Computed values

With r²SCAN, we obtain for tetragonal Ca1 Cs2 F2 H2 (I4/mmm, No. 139) (pressurized to 2 GPa) a length of lattice vector a of 4.459 Å, a lattice parameter c of 14.85 Å, a density of 3.891 g/cm³, a mean distance to the closest neighbouring atom of 2.451 Å, a shortest Ca–neighbor distance in the first coordination shell of 2.230 Å and a distance from calcium to the furthest atom in its first coordination sphere of 2.261 Å.
With PET-OMat-S (machine-learned potential), we obtain for rhombohedral Cd3 Hg2 Te7 Zn2 (R3m, No. 160) a B0 of 36 GPa.
With GGA-PBEsol, we obtain for hexagonal As1 Ca2 Cu2 Sb1 (P-6m2, No. 187) a DOS within ~0.2 eV of EF of 0.197 states/eV per atom, a Voigt–Reuss–Hill shear modulus of 39.92 GPa, a VRH Young's modulus of 98.99 GPa, a c11 of 155.8 GPa, a c12 of 55.41 GPa and a c13 of 32.69 GPa.
Calculations on orthorhombic Nb3 Si4 Ti3 (Amm2, No. 38) with AM05 yield a DOS within ~0.2 eV of EF of 0.394 states/eV per atom.
Calculations on HfPb (Cmcm) with PET-MAD-S 1.6 (machine-learned potential) (remark: without LO-TO splitting) yield a highest Γ-point phonon frequency of 152 cm^-1.
Calculations on scheelite GdVO4 with r²SCAN yield an atomic volume of 12.2 Å³ per atom. Experiment gives GdVO4 (I41/amd) a volume of 13.86 Å³/atom (293 K, diffraction).
Calculations on BaSrZnCd3Al2Si2 (P1) with HSE yield a DOS within ~0.4 eV of EF of 0.230 states/eV per atom and a formation energy referenced to the C2 phases of Sr2ZnCd3Al2Si2 and Ba2ZnCd3Al2Si2 of 3.559 meV/atom.
Calculations on hexagonal Ge1 Se2 (P63mc, No. 186) ((0001) biaxial strain, ε = -3%) with HISS (remark: doubtful) yield a theoretical min. direct gap of 0.878 eV. Experiment gives unstrained Ge1 Se2 (P21/c) a band gap of 2.5 eV (crystalline).
With r²SCAN, we obtain for K3TaS4 (I-43m) a density of 3.030 g/cm³, a mean distance to the closest neighbouring atom of 2.617 Å, a length of lattice vector a of 7.761 Å and an average distance from the K site to its 4 nearest neighbors of 3.169 Å.
Calculations on monoclinic Br1 I3 Sn1 (P21, No. 4) with r2SCAN+D3(BJ) yield an atomic volume of 45.2 Å³ per atom.
Calculations on Nb2ZrTiS4Se4 (C2/m) with rVV10 yield a lowest zone-centre optic mode frequency (negative when imaginary) of 70.38 cm^-1.
With r²SCAN, we obtain for orthorhombic Al2 In1 P3 (Imm2, No. 44) (pressurized to 1 GPa) a lowest zone-centre optic mode frequency (negative when imaginary) of 95.61 cm^-1, a directionally averaged lattice thermal conductivity κL at room temperature of 34.43 W/(m K) and an average κL at room temperature (isotopically pure) of 34.51 W/(m K).
With r²SCAN, we obtain for ZnRh2 (Fd-3m) (on the lattice of MgRh2) (remark: doubtful) a DOS within ~0.2 eV of EF of 0.802 states/eV per atom.
Calculations on MoWTe4 (P-6m2) (1 + 1 superlattice) with rVV10 yield a B0 of 41 GPa.
With HISS, we obtain for rhombohedral Pd3 Sn1 (R-3m, No. 166) an atomic volume of 15.9 Å³ per atom. Measurements on Pd3 Sn1 (Pm-3m) find a volume of 15.61 Å³/atom (diffraction).
With HSE03, we obtain for cubic Al6 Cu1 Ti1 (Fm-3m, No. 225) an atomic volume of 15.3 Å³ per atom.
Calculations on tetragonal C4 Si3 Zr1 (P-4m2, No. 115) with SevenNet-0 (machine-learned potential) (remark: doubtful: the cell is unstable against strain in DFT) yield a B0 of 196 GPa.
Calculations on cubic Ni2 O4 Si1 (Fd-3m, No. 227) with r²SCAN (remark: without LO-TO splitting) yield a highest Γ-point phonon frequency of 832 cm^-1. When Ni2 O4 Si1 (Fd-3m) is measured, the highest zone-centre phonon is 849 cm⁻¹ (spinel, Raman).
With DD-PBE0, we obtain for tetragonal Ag2 I4 Mg1 (P-42m, No. 111) a theoretical min. direct gap of 4.066 eV.
Calculations on orthorhombic Ca1 Pd2 Zn2 (Fmmm, No. 69) with SOGGA11 yield a DOS within ~0.4 eV of EF of 0.363 states/eV per atom.
With r²SCAN, we obtain for orthorhombic Cu1 Ir3 (Pmmm, No. 47) a lowest zone-centre optic mode frequency (negative when imaginary) of 115.9 cm^-1, an electron-phonon mass enhancement parameter λ of 0.361 and a mean free path le of conduction electrons at room temperature of 6.431 nm.
Calculations on tetragonal Nb3 Ti5 (P4/mmm, No. 123) with HSE yield a DOS within ~0.2 eV of EF of 1.265 states/eV per atom.
Calculations on Zn2SnSiP4 (I-4) with MACE-MPA-0 (machine-learned potential) yield a B0 of 75 GPa.
Calculations on rhombohedral Cd2 Se1 Sn2 Te3 (R3m, No. 160) with rev-vdW-DF2 yield a DOS within ~0.2 eV of EF of 0.142 states/eV per atom.